K3Al2As3 (P21/m): calculated and measured properties

Volume
- calculated, r2SCAN: 27.92 Å³/atom
- calculated, r2SCAN+rVV10: 27.19 Å³/atom
- lab: 27.73 Å³/atom (293 K, diffraction)